DFT results

vdW-DF3-opt1 gives Hf₅Mn₃ (space group P4/mmm) a theoretical energy gap of 0.00 eV.
SCAN+rVV10 predicts that Cs₃ReH₆ (space group Fm3̄m) has a theoretical energy gap of 0.00 eV.
OFR2 predicts that ZnAuSb (space group P63mc) has a theoretical energy gap of 0.00 eV.
MS0 predicts that CoNi₃Al₂ (space group Pmmm) (all spins aligned parallel) has a theoretical energy gap of 0.00 eV.
HSE06 hybrid DFT gives Au₆Sn₂Bi₃Sb (space group Amm2) a theoretical energy gap of 0.00 eV.
PBEsol+U predicts that Ti2AlO (space group P63/mmc) has a theoretical energy gap of 0.00 eV.
DFT (PBEsol) predicts that KGaSiS₄ (space group I4̄) (100% unlike-species pairs, I4̄ ordering) has a theoretical energy gap of 3.02 eV.
DFT (PBEsol) gives PbVS3 (space group Cmc21) (no spin) a theoretical energy gap of 0.00 eV.
DFT (PBEsol) gives Pd₃NiAu₂ (space group P4/mmm) (NM calculation) a theoretical energy gap of 0.00 eV.
GW (G0W0@r2SCAN) gives RbSr₂BiO₅ (space group Immm) a theoretical energy gap of 3.27 eV.
HSE06 hybrid DFT predicts that ZrNi4Sb (space group F-43m) (+2.4% biaxial strain in the (001) plane, other dimensions held) has a theoretical energy gap of 0.00 eV.
DFT-LDA predicts that tantalum disilicide (space group Cmcm) has a theoretical energy gap of 0.00 eV. As measured, TaSi2 (P6422) has a band gap of 0 eV (a metal, no gap).